Calculated properties

| Crystal | Symmetry | System | experiment | Functional | Remark | Average volume per atom [Å3/atom] |
|---|---|---|---|---|---|---|
| MnFeAu4Ga2 | P4/mmm | - | - | LDA | - | 15.0 |
| Pb6H18F2N2Pd | C2/m | - | - | rVV10 | - | 15.2 |
| Pt-Al compound Pt2Al3 | #194 | - | - | r²SCAN | - | 17.0 |
| RuPtAgAl | F-43m | - | - | rVV10 | - | 15.8 |
| Mg2Cd2ZnS5 | Cm | - | - | PBEsol | - | 22.7 |
| thortveitite-type indium disilicate | - | biaxial ε_∥ = -3%, (010) plane | unstrained In2Si2O7 (C2/m): volume = 11.89 Å³/atom (300 K, diffraction) | PBEsol | - | 11.7 |
| Co-Ni-Ru compound CoNiRu6 | #65 | - | - | PBEsol | - | 13.1 |
| ordered Al0.25Ga0.75P0.5As0.5 | #8 | at a pressure of 3 GPa | - | PBEsol | - | 20.7 |
| lithium indium gallium iodide (LiIn2GaI4) | #10 | - | - | GAM | - | 42.3 |
| antifluorite Rb2O | Fm-3m | - | volume = 25.52 Å³/atom (diffraction) | WC | - | 25.0 |
| vanadium monoselenide | #63 | +3% [010] uniaxial strain | unstrained VSe (P63/mmc): volume = 16.59 Å³/atom (diffraction) | PBEsol | - | 17.0 |
| cubic quadruple perovskite Mn7LaO12 | - | at a pressure of 8 GPa | - | PBEsol | - | 9.6 |
| SnPbSeTe | #25 | - | - | PET-MAD-S 1.6 (machine-learned potential) | - | 31.6 |
| Eu-Zn-Al compound Eu2Zn7Al | #115 | - | - | PBEsol | - | 18.5 |
| orthorhombic perovskite bismuth indate | #33 | +1.6% [010] uniaxial strain | unstrained BiInO3 (Pna21): volume = 13.99 Å³/atom (diffraction) | PBEsol | - | 14.1 |
| germanium dioxide | #225 | - | GeO2 (P42/mnm): volume = 9.20 Å³/atom (diffraction) | LDA | - | 9.0 |
| double perovskite BiKCs2Br6 | - | - | - | PET-MAD-S 1.6+D3(BJ) (machine-learned potential) | - | 40.8 |
| C18H10Cl2O2Te2 | #14 | - | - | r2SCAN+D3(BJ) | - | 12.1 |
| Ti2Ca2As2OCl2 | #139 | - | - | PBEsol | - | 18.6 |
| Pb3Nb2HfO9 | P-3m1 | - | - | r2SCAN+rVV10 | - | 13.5 |
| C16H8Br2P2O2 | #14 | - | - | rVV10 | doubtful: the cells may differ in a second way, such as a distortion that only some of them made, so their differences needn't come from the stated change | 11.8 |
| RhSbSe4 | #12 | - | - | rVV10 | - | 24.5 |
| potassium silver mercury sulfide (KAgHgS2) | #12 | biaxial ε_∥ = +3%, (010) plane | - | HSE06 | - | 29.4 |
| YCuC | P42/mmc | - | - | PBEsol | - | 15.4 |
| HfTe5 | Cmcm | - | volume = 32.95 Å³/atom (diffraction) | PET-MAD-S 1.6+D3(BJ) (machine-learned potential) | - | 33.1 |
| manganese nickel molybdenum oxide (Mn2NiMoO6) | #146 | at a pressure of 4 GPa | - | r²SCAN | doubtful | 10.1 |
| SnZnCu2S2Se2 | #5 | - | - | PBEsol | - | 21.0 |
| Nb | Im-3m | - | volume = 18.56 Å³/atom (diffraction) | r²SCAN | - | 18.0 |
| zinc silicate-V | #74 | biaxial ε_∥ = -1.5%, (001) plane | unstrained Zn2SiO4 (Imma): volume = 9.90 Å³/atom (diffraction) | PET-OMAD-S (machine-learned potential) | - | 9.8 |
| SnHf2S4Se2 | #156 | at a pressure of 2 GPa | - | rev-vdW-DF2 | - | 22.2 |
| Zn4SiGe3O12 | Cm | +3% biaxial strain in the (010) plane | - | HSE06 | - | 14.7 |
| yttrium germanide (YGe) | #194 | NiAs-type input structure | - | vdW-DF3-opt1 | - | 25.0 |